DFT results

[PET-OMAD-S (machine-learned potential)] trigonal AlInLaGe2 in P3m1: volume = 23.7 Å³ per atom
[PET-OMat-S (machine-learned potential)] tetragonal CuAu2Hf in P4/mmm: volume = 17.1 Å³ per atom
[PBEsol+D4] tetragonal In3AuAs2Te2 in P-4m2, pressurized to 2 GPa: volume = 28.8 Å³ per atom
[LDA] orthorhombic Zn3MgSe3Te in Amm2, +1.5% equibiaxial strain in (001): volume = 24.5 Å³ per atom
[r²SCAN+D3(BJ)-ATM] HfO2 in Pmn21: volume = 11.1 Å³ per atom [measured: HfO2 (P21/c): volume 11.53 Å³/atom (diffraction)]
[PET-OMat-S (machine-learned potential)] monoclinic Ga3GeCN3 in Pm, pressurized to 3 GPa: volume = 11.7 Å³ per atom
[PBEsol] trigonal Mg7CaO8 in P3m1: volume = 12.4 Å³ per atom
[LDA] orthorhombic ZnSiAs2 in Pna2_1: volume = 20.9 Å³ per atom
[PBEsol] CaInLaGa in F-43m: volume = 26.8 Å³ per atom
[r²SCAN] rhombohedral Hg7Se6Te in R3m, pressurized to 1.5 GPa: volume = 29.5 Å³ per atom
[r²SCAN] tetragonal NbCuGe in I4/mmm: volume = 14.8 Å³ per atom
[HSE12+SOC] cubic ZnNiPtHf in F-43m, +2% equibiaxial strain in (111): volume = 15.5 Å³ per atom